First-principles data

formula & space group & system & method & remark & computed band-gap energy [eV] & experiment \\
\hline
CuBS2 & I-42d & - & HSE & - & 2.8 & band gap 3.61 eV (powder, UV-Vis diffuse reflectance) \\
LaPd2Al & R-3m & - & r²SCAN & - & 0.0 & - \\
HfZr4TaN6 & P3m1 & - & r²SCAN & - & 0.0 & - \\
La3AlC & Pm-3m & - & N12-SX & - & 0.0 & - \\
ScVO2Br2 & Pmm2 & - & HISS & - & 3.4 & - \\
TiVGe & I4/mmm & +0.5% uniaxial strain along [100] & HSE & - & 0.0 & - \\
NbPt3 & P4/mmm & on the lattice of MoPt3 & BEEF-vdW & - & 0.0 & - \\
Sr2Ir2AlSi & P4mm & -4.5% biaxial strain in the (001) plane, other dimensions held & HSE12 & - & 0.0 & - \\
Pd3TeSe5 & R3 & - & HSE06+D3(BJ) & - & 0.0 & - \\
SnPb3F4Br4 & Cm & +1.6% uniaxial strain along [010] & DD-RSH-CAM+SOC & - & 3.5 & - \\
BeZn3S4 & P-4m2 & - & WC & - & 2.6 & - \\
Sc3YO6 & P3m1 & - & GGA-PBEsol & - & 3.4 & - \\
MgMn2Au3 & P4/mmm & - & PBEsol+SOC & not the ground state & 0.0 & - \\
HfPt2Au & I4/mmm & - & HISS+SOC & - & 0.0 & - \\
SiO2 & C2221 & - & HSE & - & 7.5 & SiO2 (hexagonal, P3121): band gap 8.9 eV (direct) \\
La2S3 & R-3c & - & HSE & - & 3.6 & La2S3 (phase not stated): band gap 2.8 eV \\
1T-HfS2 & - & - & TASK & - & 1.9 & band gap 1.96 eV (indirect) \\
HfZrSnN & P-6m2 & - & GGA-PBEsol & - & 0.0 & - \\
CaMgSi2N4 & I-4 & - & GGA-PBEsol & - & 3.7 & - \\
Ge5Si & Imm2 & - & N12 & - & 0.4 & - \\
Ba2Sr2ZnCd & Amm2 & - & vdW-DF3-opt1 & - & 0.0 & - \\
ordered In0.8Ga0.2N & Imm2 & - & HISS & - & 1.5 & In0.8Ga0.2N (alloy, P63mc): band gap 0.98 eV (film, 10 K, photoluminescence) \\
V2MoRe & F-43m & on the lattice of V2MoCr & MS2 & - & 0.0 & - \\
SrZnNCl & Cm & - & HSE & - & 2.5 & - \\